First-principles data

MgSnN2 (space group R3m) | MACE-MPA-0 (machine-learned potential) (remark: without LO-TO splitting) | highest phonon wavenumber at q = 0 (without LO–TO splitting) 633 cm^-1
GaBP2 (space group R3m) | PBEsol (remark: without LO-TO splitting) | highest phonon wavenumber at q = 0 (without LO–TO splitting) 722 cm^-1
InP | PET-MAD-S 1.6 (machine-learned potential) (remark: without LO-TO splitting) | highest phonon wavenumber at q = 0 (without LO–TO splitting) 292 cm^-1 [experiment: highest zone-centre phonon 306.9 cm⁻¹ (zinc blende (B3), confocal micro-Raman)]
Pb2TaSnO6 (space group P4/mmm) | MACE-MPA-0 (machine-learned potential) (remark: without LO-TO splitting) | highest phonon wavenumber at q = 0 (without LO–TO splitting) 546 cm^-1